{"compound": "Pb2ZrSnO6", "space_group": "Pmm2, orthorhombic", "method": "r2SCAN", "lattice parameter a [Å]": 4.137, "cell parameter along the b axis [Å]": 5.822, "lattice parameter c [Å]": 5.913, "density [g/cc]": 8.400, "nearest-neighbor distance averaged over all atoms [Å]": 2.110}
{"compound": "potassium tetrafluoropalladate(II) (K2PdF4)", "space_group": "I4/mmm, tetragonal", "method": "PBE", "lattice parameter a [Å]": 4.387, "lattice parameter c [Å]": 13.04, "density [g/cc]": 3.448, "nearest-neighbor distance averaged over all atoms [Å]": 2.271, "d_min(K–first shell) [Å]": 2.597, "maximum distance from K to its first-shell neighbors [Å]": 3.115}
{"compound": "TaSiC2", "space_group": "P3m1, trigonal", "method": "PBE", "lattice parameter a [Å]": 3.217, "lattice parameter c [Å]": 16.66, "density [g/cc]": 7.776, "nearest-neighbor distance averaged over all atoms [Å]": 1.970}
{"compound": "SmHfSi", "space_group": "I4/mmm, tetragonal", "system": "external pressure of 3 GPa", "method": "PBE", "lattice parameter a [Å]": 4.153, "lattice parameter c [Å]": 15.92, "density [g/cc]": 8.633, "nearest-neighbor distance averaged over all atoms [Å]": 2.907, "d_min(Si–first shell) [Å]": 2.814, "maximum distance from Si to its first-shell neighbors [Å]": 3.188}
{"compound": "NbWAsP3", "space_group": "Cm, monoclinic", "method": "PBEsol", "lattice parameter a [Å]": 8.792, "cell parameter along the b axis [Å]": 3.222, "lattice parameter c [Å]": 7.548, "density [g/cc]": 7.925, "nearest-neighbor distance averaged over all atoms [Å]": 2.440, "cell angle beta (conventional cell) [°]": 119.4}
{"compound": "NaTlSn2As4", "space_group": "I-4, tetragonal", "system": "external pressure of 3 GPa", "method": "PBE", "lattice parameter a [Å]": 6.258, "lattice parameter c [Å]": 11.84, "density [g/cc]": 5.477, "nearest-neighbor distance averaged over all atoms [Å]": 2.634, "mean distance d_avg of the 4 nearest atoms from the Na site [Å]": 2.682}
{"compound": "NiAs2V2O8", "space_group": "P21/c", "method": "PBE+U", "lattice parameter a [Å]": 6.131, "cell parameter along the b axis [Å]": 4.981, "lattice parameter c [Å]": 10.85, "cell angle beta (conventional cell) [°]": 91.50}
{"compound": "Ba2ScTaO6", "space_group": "P4/mmm, tetragonal", "method": "PBEsol", "lattice parameter a [Å]": 4.085, "lattice parameter c [Å]": 8.278, "density [g/cc]": 7.172, "nearest-neighbor distance averaged over all atoms [Å]": 2.163, "d_min(Sc–first shell) [Å]": 2.042, "maximum distance from Sc to its first-shell neighbors [Å]": 2.190}
{"compound": "ordered Hf0.25Zr0.25Ti0.5O2", "space_group": "C222, orthorhombic", "system": "under uniaxial strain of +1.5% in the [010] direction", "method": "r2SCAN", "lattice parameter a [Å]": 5.481, "cell parameter along the b axis [Å]": 10.27, "lattice parameter c [Å]": 5.481, "density [g/cc]": 5.314, "nearest-neighbor distance averaged over all atoms [Å]": 1.988, "d_min(Hf–first shell) [Å]": 2.013}
{"compound": "K4ZnAsP", "space_group": "R3m, rhombohedral", "system": "under uniaxial strain of +1.5% in the [11-20] direction", "method": "r2SCAN", "lattice parameter a [Å]": 5.687, "lattice parameter c [Å]": 26.43, "density [g/cc]": 2.184, "nearest-neighbor distance averaged over all atoms [Å]": 2.858, "d_min(Zn–first shell) [Å]": 2.192, "maximum distance from Zn to its first-shell neighbors [Å]": 2.289}
{"compound": "cesium hexafluorostannate(IV) (Cs2SnF6)", "space_group": "P-3m1, trigonal", "method": "PBE", "lattice parameter a [Å]": 6.445, "lattice parameter c [Å]": 5.179, "density [g/cc]": 4.444, "nearest-neighbor distance averaged over all atoms [Å]": 2.283}
{"compound": "TiTa2NbC4", "space_group": "P2/m, monoclinic", "method": "r2SCAN", "lattice parameter a [Å]": 5.434, "cell parameter along the b axis [Å]": 3.142, "lattice parameter c [Å]": 5.440, "density [g/cc]": 10.44, "nearest-neighbor distance averaged over all atoms [Å]": 2.213, "cell angle beta (conventional cell) [°]": 109.4}
{"compound": "sanmartinite (zinc tungsten oxide)", "system": "under uniaxial strain of -1.5% in the [100] direction", "method": "PBEsol", "lattice parameter a [Å]": 4.601, "cell parameter along the b axis [Å]": 5.751, "lattice parameter c [Å]": 4.946, "density [g/cc]": 7.947, "nearest-neighbor distance averaged over all atoms [Å]": 1.879, "d_min(Zn–first shell) [Å]": 2.031, "experiment": "ZnWO4 (P2/c): a = 4.698, b = 5.722, c = 4.928 Å (powder XRD, on the paper's own axes); unstrained ZnWO4 (wolframite, P2/c): density 7.872 g/cm³ (298 K, X-ray diffraction)"}
{"compound": "SnPt2S6", "space_group": "P-3m1, trigonal", "method": "PBE+D3(BJ)", "lattice parameter a [Å]": 3.601, "lattice parameter c [Å]": 15.35, "density [g/cc]": 6.756, "nearest-neighbor distance averaged over all atoms [Å]": 2.453}
{"compound": "ordered Al0.5In0.5N", "space_group": "R3m, rhombohedral", "system": "(0001) biaxial strain, ε = +1%", "method": "PBEsol", "lattice parameter a [Å]": 3.334, "lattice parameter c [Å]": 16.31, "density [g/cc]": 5.388, "nearest-neighbor distance averaged over all atoms [Å]": 1.958, "d_min(In–first shell) [Å]": 2.106, "maximum distance from In to its first-shell neighbors [Å]": 2.177}
{"compound": "In3Ga2Al2As7", "space_group": "R3m, rhombohedral", "system": "(0001) biaxial strain, ε = -0.5%", "method": "PBEsol", "lattice parameter a [Å]": 4.116, "lattice parameter c [Å]": 71.23, "density [g/cc]": 5.063, "nearest-neighbor distance averaged over all atoms [Å]": 2.494, "d_min(Ga–first shell) [Å]": 2.445, "maximum distance from Ga to its first-shell neighbors [Å]": 2.500}
{"compound": "PtNiGe2", "space_group": "Pmc21, orthorhombic", "system": "under uniaxial strain of -1% in the [100] direction", "method": "PBE", "lattice parameter a [Å]": 3.562, "cell parameter along the b axis [Å]": 6.080, "lattice parameter c [Å]": 5.630, "density [g/cc]": 10.87, "nearest-neighbor distance averaged over all atoms [Å]": 2.425, "d_min(Pt–first shell) [Å]": 2.470}
{"compound": "Y2HfSiO7", "space_group": "Cm", "system": "-0.5% uniaxial strain along [001]", "method": "LDA", "lattice parameter a [Å]": 6.746, "cell parameter along the b axis [Å]": 9.090, "lattice parameter c [Å]": 5.097, "density [g/cc]": 5.366, "nearest-neighbor distance averaged over all atoms [Å]": 1.839, "d_min(Si–first shell) [Å]": 1.629}
{"compound": "ordered Mg0.5Cd0.25Zn0.25O", "space_group": "P4/mmm, tetragonal", "system": "(001) biaxial strain, ε = -3%", "method": "PBEsol", "lattice parameter a [Å]": 4.268, "lattice parameter c [Å]": 4.531, "density [g/cc]": 5.841, "nearest-neighbor distance averaged over all atoms [Å]": 2.134, "d_min(Mg–first shell) [Å]": 2.134, "maximum distance from Mg to its first-shell neighbors [Å]": 2.266}
{"compound": "spinel MgGa2O4", "space_group": "Fd-3m", "method": "PBEsol", "lattice parameter a [Å]": 8.365, "density [g/cc]": 5.169, "nearest-neighbor distance averaged over all atoms [Å]": 1.981, "d_min(Mg–first shell) [Å]": 1.972, "maximum distance from Mg to its first-shell neighbors [Å]": 1.972, "experiment": "a = 8.286 Å (spinel, single crystal), density 5.298 g/cm³ (spinel, X-ray density)"}
{"compound": "LaCr12C6", "space_group": "R-3m, rhombohedral", "method": "PBE", "lattice parameter a [Å]": 9.485, "lattice parameter c [Å]": 7.690}
{"compound": "CrTiCN", "space_group": "R3m, rhombohedral", "system": "(0001) biaxial strain, ε = -2%", "method": "PBEsol", "remark": "not the ground state", "lattice parameter a [Å]": 2.900, "lattice parameter c [Å]": 14.34, "density [g/cc]": 6.003, "nearest-neighbor distance averaged over all atoms [Å]": 2.026, "d_min(N–first shell) [Å]": 2.070, "maximum distance from N to its first-shell neighbors [Å]": 2.087}
{"compound": "ordered Ta0.5Nb0.5", "space_group": "Cmmm, orthorhombic", "method": "PBEsol", "lattice parameter a [Å]": 3.272, "cell parameter along the b axis [Å]": 4.649, "lattice parameter c [Å]": 4.633, "density [g/cc]": 12.91, "nearest-neighbor distance averaged over all atoms [Å]": 2.836}
{"compound": "GeSSe", "system": "sheet", "method": "PBE", "lattice parameter a [Å]": 3.535, "nearest-neighbor distance averaged over all atoms [Å]": 2.493, "z_max − z_min of the atomic positions [Å]": 2.908, "d_min(Ge–first shell) [Å]": 2.464, "maximum distance from Ge to its first-shell neighbors [Å]": 2.549}